| Crystal | Symmetry | lab value | Functional | Remark | Result |
|---|---|---|---|---|---|
| monoclinic BaTe4O9 | C2/c | - | r²SCAN | of the electrons alone, at long wavelengths | refractive index 2.02; birefringence 0.188 |
| orthorhombic potassium sulphate | - | shear modulus 17.4 GPa, Young's modulus 44.1 GPa, Poisson's ratio 0.27 | BEEF-vdW | - | rigidity modulus μ of the isotropic aggregate 15.2 GPa; Young's modulus (isotropic average) 38.8 GPa; Poisson's ratio of a randomly oriented polycrystal 0.278; C11 50.5 GPa; C12 19.8 GPa; C13 18.7 GPa |
| C15 ZrZn2 | - | Debye temperature 327 K (cubic Laves, MgCu2 type, calorimetric, low-temperature heat capacity) | HSEsol | - | Debye temperature (ΘD) 416 K |
| pyrochlore ytterbium titanate | - | - | PBE+D3 | - | rigidity modulus μ of the isotropic aggregate 97.2 GPa; Young's modulus (isotropic average) 248 GPa; Poisson's ratio of a randomly oriented polycrystal 0.273; C11 323 GPa; C12 111 GPa; C13 111 GPa |
| demicheleite-(Cl) (bismuth sulfochloride) | - | a = 7.751, b = 3.995, c = 9.992 Å (diffraction, on the paper's own axes) | AM05 | it relaxed far from the starting structure | a 7.598 Å; unit-cell edge length b 3.932 Å; lattice constant c 11.658 Å |
| half-Heusler MnPtSn | F-43m | volume 20.47 Å³/atom (diffraction) | MACE-MPA-0 (a learned potential that was trained on PBE), at its own relaxed structure and not DFT's | - | average volume per atom 20.5 Å³ per atom |
| monoclinic FeTe2O5Br | P21/c | - | LAK | - | magnetic moment per atom 0.00 Bohr magnetons per atom |
| fcc calcium | Fm-3m | longitudinal speed of sound 4180 m/s (fcc (A1), 348 K), transverse speed of sound 2210 m/s (α (Cu type, fcc)), Debye temperature 226 K (calorimetric, fitted to heat capacity curve) | revPBE+D3 | - | longitudinal wave velocity vl 4.15 km s⁻¹; transverse sound speed cT 2.23 km s⁻¹; Debye temperature (ΘD) 210 K |
| Tb3Fe5O12 | Ia-3d | - | optB88-vdW | - | K0 157 GPa |
| BaHgS2 | Pmc21 | volume 27.86 Å³/atom (296 K, diffraction) | r2SCAN+D4 | - | average volume per atom 28.0 Å³ per atom |
| SrB4O7 | Pmn21 | a = 10.724, b = 4.447, c = 4.239 Å (diffraction, on the paper's own axes) | optB86b-vdW | - | a 10.733 Å; unit-cell edge length b 4.438 Å; lattice constant c 4.250 Å |
| orthorhombic ZrPd | Cmcm | - | OFR2 | - | a 3.360 Å; unit-cell edge length b 10.333 Å; lattice constant c 4.314 Å |
| ZrW2O8 | P213 | - | rev-vdW-DF2 | - | formation enthalpy -2.58 eV per atom |
| D88 pentatitanium trisilicide | - | a = 7.465, c = 5.162 Å (Mn5Si3 type) | r²SCAN | - | a 7.445 Å; lattice constant c 5.112 Å |
| Ni3Sn-type Mg0.75Cd0.25 | - | formation enthalpy -22 kJ/mol for Mg3Cd (D019) | OFR2 | - | formation enthalpy -0.07 eV per atom |
| diaspore (AlO(OH)) | Pnma | bulk modulus 145.3 GPa (ultrasonics by Haussühl) | BLYP | - | K0 130 GPa |
| monoclinic Ba2ZnV2O8 | P21/c | - | B3LYP | - | formation enthalpy -2.88 eV per atom |
| B1 silver chloride | - | shear modulus 8.1 GPa (rocksalt), Young's modulus 20 GPa, Poisson's ratio 0.41 (cerargyrite), C11 60.1 GPa (NaCl type, single crystal, 298 K), C12 36.1 GPa (cubic, single crystal, 298 K) | rVV10 | - | rigidity modulus μ of the isotropic aggregate 8.58 GPa; Young's modulus (isotropic average) 24.4 GPa; Poisson's ratio of a randomly oriented polycrystal 0.420; C11 72.4 GPa; C12 40.2 GPa; C13 40.2 GPa |
| Ta4AlC3 MAX phase | - | a = 3.11, c = 24.1 Å (α, 413 MAX phase) | PBEsol | - | a 3.077 Å; lattice constant c 24.485 Å |
| marcasite-type FeSe2 | Pnnm | - | RPBE | - | C33 216 GPa; C44 67.0 GPa; C66 103 GPa |
| cubic europium | Im-3m | - | r²SCAN | - | average volume per atom 43.3 Å³ per atom |
| cyanospinel potassium tetracyanomercurate | - | - | HSE06 | - | computed min. direct gap 7.57 eV |
| hcp magnesium | - | volume 23.79 Å³/atom (diffraction) | r2SCAN-L | - | average volume per atom 21.8 Å³ per atom |
| cubic KTO | Pm-3m | Debye temperature 311 K (single crystal) | optB88-vdW | - | longitudinal wave velocity vl 7.28 km s⁻¹; transverse sound speed cT 4.29 km s⁻¹; Debye temperature (ΘD) 598 K |